Calculated properties

PET-OMat-S (machine-learned potential) run on Lu3HfPd4 (space group Cm), -0.8% uniaxial strain along [001] finished: min. optical phonon freq. at Γ (imag. as negative) = 47.80 cm⁻¹
GGA-PBEsol run on MgPt2Ga (space group I4/mmm, #139) finished: N(E) within ~0.2 eV of EF = 0.208 states/eV per atom, average vF = 10.95 10⁵ m/s, Voigt–Reuss–Hill shear modulus = 61.28 GPa, E_VRH = 164.3 GPa, elastic stiffness constant C11 = 219.9 GPa, elastic stiffness constant C12 = 169.5 GPa
GGA-PBEsol run on MgSn5 (space group R32, #155) finished: bulk resistivity at room temperature = 27 μΩ cm
r²SCAN run on PdPtNi2Te8 (space group C2/m) finished: calculated band gap = 0.0 eV
r2SCAN+SOC run on trinickel silicide (space group P63/mmc, #194) finished: average volume per atom = 10 Å3/atom
r²SCAN run on Ca6MgCd3Ga2 (space group I4mm) finished: average volume per atom = 27 Å3/atom
GGA-PBEsol run on gallium(II) oxide (space group Immm, #71) finished: lattice constant a = 3.277 angstrom, b = 3.975 angstrom, c = 8.237 angstrom, density = 5.306 g/cc, mean NN distance = 1.952 angstrom
HSE run on SrNiLiGa (space group R3m) finished: average volume per atom = 21 Å3/atom
LDA run on YAg2Si2 (space group I4/mmm) finished: average volume per atom = 17 Å3/atom
vdW-DF-cx run on Ba2AuCu (space group Fm-3m, #225), on the lattice of Ca2AuCu finished: min. optical phonon freq. at Γ (imag. as negative) = 100.7 cm⁻¹
r²SCAN run on MgWS4 (space group P2/c, #13), -4.5% biaxial strain in the (100) plane, other dimensions held (remark: without LO-TO splitting) finished: ω_max(Γ) = 489 cm⁻¹
RPA@r2SCAN run on CuNi2Sn (space group P4/mmm) (remark: doubtful: the cell and its end members may not have kept one structure) finished: mixing energy relative to Ni3Sn and Cu3Sn in the Pm-3m structure = -5.745 meV atom⁻¹
MS-PBEl run on Cd5S3SeTe (space group R3m, #160) finished: ΔEf = -0.5 eV per atom
r2SCAN+D3(BJ) run on Al4PAsSb2 (space group R3m, #160) finished: ΔEf = -0.4 eV per atom
r²SCAN run on ordered CdS0.2Te0.8 (space group I-4, #82) finished: min. optical phonon freq. at Γ (imag. as negative) = 41.30 cm⁻¹
SG4 run on Sn6STe5 (space group P-3m1, #164), at 4 GPa finished: calculated band gap = 0.0 eV
MEAM (force field) run on rocksalt aluminium nitride, at 20 GPa finished: average volume per atom = 8 Å3/atom [lab value: AlN (P63mc) at ambient pressure: volume 10.43 Å³/atom (diffraction)]
GGA-PBEsol run on antiperovskite Ni3ZnC finished: min. optical phonon freq. at Γ (imag. as negative) = 147.5 cm⁻¹
PET-OMAD-S (machine-learned potential) run on elpasolite Cs2KAlF6 finished: average volume per atom = 17 Å3/atom
HSE run on La2NiGa3 (space group Pmm2, #25) (remark: without LO-TO splitting) finished: ω_max(Γ) = 213 cm⁻¹
N12 run on strontium silicofluoride (space group Fm-3m, #225) (remark: without LO-TO splitting) finished: ω_max(Γ) = 708 cm⁻¹
GGA-PBEsol run on BeCd2ZnS4 (space group R3m) finished: static dielectric constant κ = 10
HSE run on In4AlAs3Sb2 (space group R3m) finished: average volume per atom = 30 Å3/atom
HSE run on ScPd4InGa2 (space group P4/mmm, #123) finished: average volume per atom = 16 Å3/atom
r²SCAN run on Co2P2SeS (space group P21, #4) (remark: doubtful) finished: me* = 3.41 m_e
B1WC run on NaRhS2 (space group P-3m1, #164) finished: calculated Eg^dir = 2.201 eV
GLLB-SC run on BaSr2Bi2 (space group P-3m1, #164) finished: me* = 0.14 m_e
r²SCAN run on Ca4MgTe5 (space group Immm, #71) finished: longest center-to-vertex distance in the Mg coordination polyhedron = 3.164 angstrom
MS-PBEl run on NbCu2 (space group P6/mmm, #191) finished: average volume per atom = 13 Å3/atom
GGA-PBEsol run on Rb3HCl2 (space group P-3m1, #164) finished: ΔEf = -1.4 eV per atom
HSE run on Sr2CaAg3 (space group P4/mmm, #123) finished: calculated band gap = 0.0 eV
optB88-vdW run on Zr6C2N (space group P-31m, #162) finished: ΔEf = -0.9 eV per atom